Crystal & Symmetry & Case & Functional & Remark & Result & observed \\
\hline
tetragonal GeIn2N4Zn & I-42m & - & a photodiode's simulation (drift-diffusion, with HSE06's gap and carriers and r2SCAN's spectrum) & - & bandwidth-efficiency product 0.00 GHz; quantum efficiency at 980 nm 0.00 % & - \\
rhombohedral BMg & R-3m & - & r²SCAN & - & calculated band gap 0.00 eV & - \\
FeAl3Si2 & I4cm & - & r²SCAN & - & resistivity at 300 K of a square wire 8 nm wide in r2SCAN 71.8 μΩ cm & - \\
monoclinic niobium sesquioxide & C2/c & (31-1) surface plane & r²SCAN & - & surface energy 1.60 J/m² & - \\
TaVC & P3m1 & - & Eliashberg theory (on r2SCAN's linear response, with PBEsol's spin-orbit correction) & - & Sommerfeld coefficient γ in r2SCAN, with any correction for spin-orbit coupling 2.30 mJ/(mol K²); superconducting temperature by anisotropic Eliashberg theory in r2SCAN, with any correction for spin-orbit coupling 0.0 K; electron-phonon coupling λ 0.18; superconducting temperature by isotropic Eliashberg theory 0.0 K; product of λ and the phonons' mean square energy in r2SCAN, with any correction for spin-orbit coupling 240 meV²; logarithmic mean energy of the phonons that couple in r2SCAN, with any correction for spin-orbit coupling 23.4 meV & - \\
tetragonal Nb8V & I4/mmm & - & r²SCAN & - & volume 17.6 Å³ per atom & - \\
low-temperature Ge3Ru2 & - & - & HSE & - & calculated least direct gap 0.87 eV; calculated band gap with spin-orbit coupling 0.86 eV & band gap = 0.52 eV (low-temperature, thermal gap), band gap = 0.52 eV (orthorhombic, resistivity vs temperature) \\
orthorhombic CuInMg2S4 & Pmn2_1 & - & HSE & - & calculated band gap 2.43 eV & - \\
InCrTeO6 & P-31c & - & HSE & - & calculated band gap 2.97 eV & - \\
triclinic Li5Ni2O12P3 & P-1 & - & r2SCAN+U & - & net magnetic moment 0.00 μB per atom & - \\
trigonal Bi4InTe7 & P-3m1 & - & r2SCAN+rVV10 & - & formation energy -0.28 eV per atom & - \\
L12 Ni3Pt & - & - & Meep, on r2SCAN & - & wire-grid extinction ratio at 365 nm 24.3 dB; wire-grid transmittance at 365 nm 70 % & - \\
orthorhombic Cd2MgSe3 & Imm2 & - & r2SCAN+rVV10 & - & net magnetic moment 0.00 μB per atom & - \\
orthorhombic C2GaNb4 & Cmcm & - & isotropic Eliashberg theory in r2SCAN & - & superconducting temperature by isotropic Eliashberg theory 0.7 K & - \\
tetragonal BeO2Zn & I-42d & temperature: 300, bands: hse06, carriers: electrons, doping: 19 & strained cells' stresses (r2SCAN) & - & longitudinal modulus, as AMSET was given it 297 GPa & - \\
tetragonal BeP4Si2Zn & I-4 & - & r2SCANh & without LO-TO splitting & highest zone-center phonon frequency 563 cm⁻¹ & - \\
Cs2Se & Pnma & (001) surface & r2SCAN+rVV10 & - & surface energy 0.28 J/m² & - \\
wurtzite-derived N4WZn3 & - & - & r²SCAN & - & volume 12.2 Å³ per atom & - \\
SrTaN2 & R-3m & - & r²SCAN & - & density 9.35 g/cm³; energy above competing phases 144 meV/atom; cohesive energy 6.05 eV/atom; states at Fermi level 0.34 per eV per atom & - \\
orthorhombic CoTiZr & Imma & - & GGA-PBEsol & - & density 7.01 g/cm³; energy above competing phases -18 meV/atom; states at Fermi level 0.87 per eV per atom & - \\
monoclinic zirconium nitride fluoride & P2_1/c & - & HSE & - & lattice thermal conductivity in its best direction at 300 K by the Boltzmann equation in HSE06 8.04 W/(m K) & - \\
HfZnAl2 & Cmcm & (132) surface & r²SCAN & - & work function 4.05 eV & - \\
tetragonal Fe2Ge2Ho & I4/mmm & - & r²SCAN & - & density 8.51 g/cm³; energy above competing phases -31 meV/atom; states at Fermi level 0.31 per eV per atom & - \\
Zr2Fe3Ge & P63/mmc & - & r²SCAN & - & volume 15.1 Å³ per atom & - \\
Zn2TaN3 & Cmc21 & - & r2SCAN+rVV10 & - & density 7.85 g/cm³; energy above competing phases -100 meV/atom; cohesive energy 5.07 eV/atom & - \\
alpha-O4Sr2V & - & - & r²SCAN & - & bulk modulus 148 GPa & bulk modulus = 135 GPa (powder, Vinet fit) \\
rhombohedral In3Se4 & R-3m & - & GGA-PBEsol & - & resistivity at 300 K 55.4 μΩ cm & - \\
tetragonal CaO4Pd2 & I4_1/a & - & r²SCAN & - & largest atomic moment 0.31 μB; magnetisation 0.19 T; size of the spin polarisation at Fermi level 49 %; lead of parallel spins over the best other order 11 meV per magnetic atom & - \\
hexagonal Hg2La & P6/mmm & - & r²SCAN & - & volume 26.5 Å³ per atom & volume = 25.83 Å³/atom (diffraction) \\
beta-trilithium phosphate & Pmn2_1 & - & HSE & - & volume 9.6 Å³ per atom & volume = 9.72 Å³/atom (diffraction) \\
tetragonal GaGe2Sb & I-42d & temperature: 300 & GGA-PBEsol & without scattering by electrons & lattice thermal conductivity in its best direction at 300 K by the Boltzmann equation in PBEsol 17.29 W/(m K); mean lattice thermal conductivity with one isotope of each element at 300 K by the Boltzmann equation in PBEsol 17.41 W/(m K); lattice thermal conductivity along a at 300 K by the Boltzmann equation in PBEsol 17.29 W/(m K); lattice thermal conductivity along b at 300 K by the Boltzmann equation in PBEsol 17.29 W/(m K); lattice thermal conductivity along c at 300 K by the Boltzmann equation in PBEsol 16.18 W/(m K) & - \\
Y2NiZnSi2 & P-6m2 & - & r²SCAN & - & density 5.23 g/cm³; energy above competing phases 26 meV/atom; cohesive energy 4.71 eV/atom; states at Fermi level 0.69 per eV per atom & - \\